Calculated properties

ordered Mg0.5Zn0.5O (Cm), -1% equibiaxial strain in (001)
functional: PBEsol
average volume per atom: 11.8 Å³/atom

NiAs-type molybdenum mononitride (P6_3/mmc), -3% strain applied along the [0001] axis
functional: LDA
average volume per atom: 9.5 Å³/atom
experiment: unstrained MoN (P63mc): volume = 10.01 Å³/atom (diffraction)

Ti2NbN3 (Immm)
functional: PBEsol
average volume per atom: 9.7 Å³/atom

VW3MoC4N (Cm), +2.25% strain applied along the [100] axis
functional: MACE-MPA-0 (machine-learned potential)
average volume per atom: 10.1 Å³/atom